DFT results

Fe2 Hf1 Sc1 (P4/mmm, no. 123) by r²SCAN (remark: With all its spins parallel, the crystal lies 10 meV per spin above this order in r2SCAN, which is far less than in the model. So its spins don't follow the model, and none of these values can be relied on) => Neel temperature 564 K, mean field temperature 840 K, magnon bandwidth 771 meV, fastest magnon speed 91 km/s, slowest magnon speed 50 km/s
Mn1 Mo3 Nb4 (P4/mmm, no. 123) by r²SCAN (remark: With all its spins parallel, the crystal lies 31 meV per spin above this order in r2SCAN, which is far more than in the model. So its spins don't follow the model, and none of these values can be relied on) => Neel temperature 866 K, mean field temperature 1260 K, Curie Weiss temperature 1150 K, magnon bandwidth 366 meV
Mo5Cr (Cmmm) by r²SCAN => Neel temperature 620 K, mean field temperature 684 K, Curie Weiss temperature 299 K, magnon bandwidth 362 meV
8H-barium manganese trioxide by r²SCAN => Neel temperature 175 K, mean field temperature 375 K, Curie Weiss temperature -389 K, magnon bandwidth 69 meV, fastest magnon speed 23 km/s, slowest magnon speed 13 km/s [observed: BaMnO3 (R-3m): Néel temperature 230 K (roughly, from the magnetisation, on a polycrystal)]
Ba2 O5 Ru1 (P4/mmm, no. 123) by r²SCAN => Neel temperature 79 K, Curie Weiss temperature -25 K, fastest magnon speed 23 km/s, slowest magnon speed 7.8 km/s
Al3 Fe1 Ge2 Sc3 (P-62m, no. 189) by r²SCAN (remark: The state that began with all its spins parallel has lost its moments, and lies 52 meV per spin above this order in r2SCAN, which is far less than parallel spins do in the model. So its spins don't follow the model, and none of these values can be relied on) => Neel temperature 118 K, slowest magnon speed 29 km/s
Mn1 O7 Sr3 Ti1 (I4mm, no. 107) by r²SCAN => Neel temperature 60 K, mean field temperature 172 K, Curie Weiss temperature -221 K, magnon bandwidth 29 meV, fastest magnon speed 12 km/s
Fe1 Ga5 Hf1 (P4/mmm, no. 123) by r²SCAN => Neel temperature 534 K, fastest magnon speed 130 km/s, slowest magnon speed 100 km/s
CaCo2GeAs (I4mm) by r²SCAN (remark: The state that began with all its spins parallel has moments of quite other sizes, and lies 10 meV per spin above this order in r2SCAN, which is far less than in the model. So its spins don't follow the model, and none of these values can be relied on) => Neel temperature 127 K, mean field temperature 198 K, Curie Weiss temperature -179 K, magnon bandwidth 207 meV, fastest magnon speed 98 km/s
Co1 Sc1 (Pm-3m, no. 221) by r²SCAN => Neel temperature 288 K, mean field temperature 430 K, magnon bandwidth 506 meV, fastest magnon speed 83 km/s
dinickel trisulfide (R-3c, no. 167) by r²SCAN (remark: The state that began with all its spins parallel has lost its moments, and lies 9.3 meV per spin above this order in r2SCAN, which is far less than parallel spins do in the model. So its spins don't follow the model, and none of these values can be relied on) => Neel temperature 84 K, mean field temperature 126 K, Curie Weiss temperature -72 K
Co1 Ga2 La1 (Cmmm, no. 65) by r²SCAN => Neel temperature 398 K, magnon bandwidth 387 meV, fastest magnon speed 150 km/s
Cr2O5 (Cmcm) by r²SCAN => Neel temperature 82 K [observed: Cr2O5 (phase not stated): Néel temperature 100 K]
EuY2Se4 (Pnma) by r2SCAN+U => Neel temperature 4.8 K, mean field temperature 8.5 K, Curie Weiss temperature 4.3 K, magnon bandwidth 1.1 meV, fastest magnon speed 0.18 km/s, slowest magnon speed 0.08 km/s
Ge1 Ni1 V2 (P4/mmm, no. 123) by r²SCAN (remark: The state that began with all its spins parallel has lost its moments, and lies 58 meV per spin above this order in r2SCAN, which is far less than parallel spins do in the model. So its spins don't follow the model, and none of these values can be relied on) => Neel temperature 617 K, mean field temperature 1120 K, magnon bandwidth 549 meV, fastest magnon speed 150 km/s
Mn2MoGe (I4/mmm) by r²SCAN => Neel temperature 961 K, mean field temperature 1190 K, Curie Weiss temperature 423 K, magnon bandwidth 279 meV, fastest magnon speed 42 km/s
divanadium trisulfide (P2_1/m, no. 11) by r²SCAN => Neel temperature 189 K, slowest magnon speed 4.4 km/s
TiRh (P4/mmm) by r²SCAN => Neel temperature 87 K
YCoSi (Pnma) by r²SCAN => Neel temperature 196 K
Mg3 Mn4 O7 (Immm, no. 71) by r²SCAN => Neel temperature 177 K, mean field temperature 286 K, Curie Weiss temperature -521 K, magnon bandwidth 41 meV, fastest magnon speed 16 km/s, slowest magnon speed 5.4 km/s
Cu3 O6 Sc1 (Cmmm, no. 65) by r²SCAN => Neel temperature 153 K, mean field temperature 188 K, Curie Weiss temperature -213 K, magnon bandwidth 80 meV, fastest magnon speed 38 km/s, slowest magnon speed 16 km/s
Ba1 Mn2 Se3 (Cmcm, no. 63) by r²SCAN => Neel temperature 100 K, mean field temperature 392 K, magnon bandwidth 56 meV, fastest magnon speed 17 km/s, slowest magnon speed 2.7 km/s
BaLaCu2O5 (P4/mmm) by r²SCAN => Neel temperature 166 K, mean field temperature 398 K, Curie Weiss temperature -177 K, magnon bandwidth 380 meV, fastest magnon speed 35 km/s
P1 Sc3 (Cmcm, no. 63) by r²SCAN => Neel temperature 205 K, fastest magnon speed 38 km/s